* Ni3NbO6 (P2/c): r2SCAN+U cell volume per atom 10.6 Å³ per atom
* Ti3Mo2C3N2 (R-3m): r2SCAN meta-GGA cell volume per atom 9.9 Å³ per atom
* WMnSiS₆ (Pc, No. 7): r2SCAN+rVV10 cell volume per atom 21.8 Å³ per atom
* nickel iron oxide (Ni₂Fe₂O₅) (C2/m, No. 12): r2SCAN+U cell volume per atom 10.2 Å³ per atom
* tungsten molybdenum oxide (WMoO₄) (Cmmm, No. 65): r2SCAN+U cell volume per atom 11.8 Å³ per atom
* K₃SiTe₃ (C2/m, No. 12): r2SCAN meta-GGA cell volume per atom 37.8 Å³ per atom [experimental value: volume 37.13 Å³/atom (diffraction)]
* gallium phosphide (Ga₃P₄) (Pmn2₁, No. 31): r2SCAN+rVV10 cell volume per atom 19.7 Å³ per atom
* protactinium copper carbide (Pa₂CuC₂) (I4/mmm, No. 139): r2SCAN meta-GGA cell volume per atom 15.8 Å³ per atom
* yttrium bismuth cobalt sulfide (YBiCoS₅) (P2₁, No. 4): r2SCAN+rVV10 cell volume per atom 20.2 Å³ per atom
* Sn₂OS₃ (P2₁/m, No. 11): r2SCAN+rVV10 cell volume per atom 21.4 Å³ per atom
* niobium technetium oxide (Nb₄Tc₂O₁₅) (C2/c, No. 15): r2SCAN meta-GGA cell volume per atom 11.7 Å³ per atom
* TiIn₂Sn intermetallic (Cmce, No. 64): r2SCAN meta-GGA cell volume per atom 25.5 Å³ per atom
* cobalt gallium vanadium telluride (CoGa₂VTe₆) (P3̄m1, No. 164): r2SCAN+rVV10 cell volume per atom 27.1 Å³ per atom
* HfFe9Ge4Si2Bi (R3m): r2SCAN meta-GGA cell volume per atom 14.0 Å³ per atom
* Mn₃Y₂S₃Cl₆ (R3̄c, No. 167): r2SCAN meta-GGA cell volume per atom 28.4 Å³ per atom
* bismuth gallium telluride (Bi₃GaTe₆) (P2₁/c, No. 14): r2SCAN+rVV10 cell volume per atom 34.6 Å³ per atom